Calculated properties

Ca3Ti2O7 (I4/mmm), on the lattice of Sr3Ti2O7 by RS-DDH -> calculated band-gap energy 3.74 eV [experiment: unstrained Ca3Ti2O7 (Cmc21): band gap 3.94 eV (single crystal, 300 K, optical absorption)]
SiGe4C (#156), at 1.5 GPa by vdW-DF3-opt2 -> calculated band-gap energy 0.00 eV
LaAgOS (#67), fixed LaAuOS cell by MS0 -> calculated band-gap energy 1.87 eV
CdN2F2 (C2/m) by HSE06+D3(BJ) -> calculated band-gap energy 6.30 eV